the mercury manganese iron oxide HgMnFeO4 (#7) was studied in PBE+U, where its net magnetization equals 0.00 μB per atom.
the Hf-Fe compound HfFe2 (#227) was studied in PBEsol, where its net magnetization equals 1.01 μB per atom. As measured, it has a net moment of 1.12 μB/atom (at 4.2 K).
Within LDA, Hg4Cr2As3I3 (Pm) (spins ferromagnetic) is found to have a net magnetization of 0.66 μB per atom.
Within r2SCAN, Fe2LaSbO6 (#155) (in the LaSc2SbO6 lattice) is found to have a net magnetization of 1.00 μB per atom.
Within PBEsol, MnCoSn2O6 (R3) is found to have a net magnetization of 0.19 μB per atom.
MnCaSO2 (#123) (pressurized to 6 GPa) was studied in LDA, where its net magnetization equals 0.00 μB per atom.
the iron indium sulfide FeIn2S4 (#227) (ferromagnetically ordered) was studied in PBEsol, where its net magnetization equals 0.57 μB per atom.
Within LAK, the scandium bismuth iron oxide ScBiFe2O6 (#146) (magnetic moments reversed on every other (0001) plane) is found to have a net magnetization of 0.00 μB per atom.
BiMn2Sb2O7 (#36) was studied in r2SCAN, where its net magnetization equals 0.00 μB per atom.
Within PBEsol, the Co-Ni-Ru-Cu compound Co4NiRuCu2 (#10) is found to have a net magnetization of 0.91 μB per atom.
the iron antimonide FeSb (#194) (magnetic moments reversed on every other (0001) plane) was studied in LAK, where its net magnetization equals 0.00 μB per atom.
Within PBE+U, CoK2As2O7 (#113) is found to have a net magnetization of 0.00 μB per atom.